{"formula": "MgZnO2", "sg": "R-3m", "xc": "MACE-MPA-0 (machine-learned potential)", "cell volume per atom [Å³/atom]": 10}
{"formula": "hexagonal HfFeGe", "sg": "P-62m, hexagonal", "xc": "SevenNet-0 (machine-learned potential)", "cell volume per atom [Å³/atom]": 15}
{"formula": "RuRhAl2", "sg": "P4/mmm", "xc": "PBE", "cell volume per atom [Å³/atom]": 14}
{"formula": "hexagonal MoRu", "sg": "P-6m2, hexagonal", "xc": "PBEsol", "cell volume per atom [Å³/atom]": 14}
{"formula": "monoclinic WMoGe₂Si₂", "sg": "Cm, monoclinic", "xc": "PET-OMat-S (machine-learned potential)", "cell volume per atom [Å³/atom]": 14}
{"formula": "monoclinic YScIn₂Al₂N₆", "sg": "C2, monoclinic", "xc": "PBE", "cell volume per atom [Å³/atom]": 12}
{"formula": "cubic AuSn₂", "sg": "Fm-3m, cubic", "xc": "PET-OMat-S (machine-learned potential)", "cell volume per atom [Å³/atom]": 26, "measured": "AuSn2 (Pbca): volume = 23.88 Å³/atom (diffraction)"}
{"formula": "rhombohedral GaAlSbAs", "sg": "R3m, rhombohedral", "xc": "PBEsol", "cell volume per atom [Å³/atom]": 26}
{"formula": "trigonal GeS₂", "sg": "P3₂21, trigonal", "xc": "MACE-MPA-0+D3(BJ) (machine-learned potential)", "cell volume per atom [Å³/atom]": 22, "measured": "GeS2 (I-42d): volume = 22.88 Å³/atom (diffraction)"}
{"formula": "orthorhombic Co₂Cu₂Al", "sg": "Imm2, orthorhombic", "xc": "PET-OMat-S (machine-learned potential)", "cell volume per atom [Å³/atom]": 12}
{"formula": "monoclinic Bi₄TeS₃Se₂", "sg": "P2/m, monoclinic", "xc": "MACE-MPA-0+D3(BJ) (machine-learned potential)", "cell volume per atom [Å³/atom]": 28}
{"formula": "monoclinic Bi₂Sb₂SeSTe₄", "sg": "Cm, monoclinic", "xc": "MACE-MPA-0 (machine-learned potential)", "cell volume per atom [Å³/atom]": 34}
{"formula": "orthorhombic AgZn₂InSe₄", "sg": "Fmm2, orthorhombic", "xc": "PBEsol", "cell volume per atom [Å³/atom]": 25}
{"formula": "RbNaH2O2", "sg": "Pm", "xc": "r2SCAN+D3(BJ)", "cell volume per atom [Å³/atom]": 16}
{"formula": "trigonal Sc₅AlN₆", "sg": "P31m, trigonal", "xc": "LDA", "cell volume per atom [Å³/atom]": 12}
{"formula": "HfWO4", "sg": "Cmmm", "xc": "PBE", "cell volume per atom [Å³/atom]": 12}
{"formula": "trigonal ordered InSe₀.₅S₀.₅", "sg": "P3m1, trigonal", "xc": "PET-OMat-S+D3(BJ) (machine-learned potential)", "cell volume per atom [Å³/atom]": 28}
{"formula": "antifluorite Mg2Ge", "sg": "Fm-3m", "xc": "PBEsol", "cell volume per atom [Å³/atom]": 22}
{"formula": "rock-salt BaS", "sg": "Fm-3m, cubic", "xc": "LDA", "cell volume per atom [Å³/atom]": 31, "measured": "volume = 32.58 Å³/atom (diffraction)"}
{"formula": "orthorhombic WTe₂", "xc": "PBE+D3(BJ)", "cell volume per atom [Å³/atom]": 25}
{"formula": "rhombohedral ScTiBiAlO₆", "sg": "R3, rhombohedral", "xc": "SevenNet-0 (machine-learned potential)", "cell volume per atom [Å³/atom]": 12}
{"formula": "tetragonal In₄As₂PSb", "sg": "I-4, tetragonal", "xc": "GFN1-xTB (tight binding)", "cell volume per atom [Å³/atom]": 29}
{"formula": "rhombohedral InGaNSb", "sg": "R3m, rhombohedral", "xc": "PBEsol", "cell volume per atom [Å³/atom]": 21}
{"formula": "triclinic Hf₂ZrPtS₈", "sg": "P-1, triclinic", "xc": "LDA", "cell volume per atom [Å³/atom]": 20}
{"formula": "NiAs-type CrSb", "xc": "PBE", "cell volume per atom [Å³/atom]": 21, "measured": "volume = 19.88 Å³/atom (diffraction)"}
{"formula": "orthorhombic YScTa₂Ga₄As₄", "sg": "C222, orthorhombic", "xc": "PBEsol", "cell volume per atom [Å³/atom]": 17}
{"formula": "tetragonal Sr₂MoCrO₆", "sg": "P4/mmm, tetragonal", "xc": "PET-OMat-S (machine-learned potential)", "remark": "not the ground state", "cell volume per atom [Å³/atom]": 13}
{"formula": "tetragonal MnFeNi₂", "sg": "I-4m2, tetragonal", "xc": "MACE-MPA-0 (machine-learned potential)", "remark": "not the ground state", "cell volume per atom [Å³/atom]": 12}
{"formula": "rock-salt AgBr", "sg": "Fm-3m", "xc": "PBEsol", "cell volume per atom [Å³/atom]": 23, "measured": "volume = 24.07 Å³/atom (diffraction)"}
{"formula": "Ag2BrCl", "sg": "P4/mmm", "xc": "GFN1-xTB (tight binding)", "cell volume per atom [Å³/atom]": 24}
{"formula": "rock-salt PbTe", "sg": "Fm-3m", "xc": "PBE", "cell volume per atom [Å³/atom]": 35, "measured": "volume = 33.90 Å³/atom (diffraction)"}
{"formula": "orthorhombic ordered CdSe₀.₅Te₀.₅", "sg": "Pmn2₁, orthorhombic", "xc": "bond-order (force field)", "cell volume per atom [Å³/atom]": 31}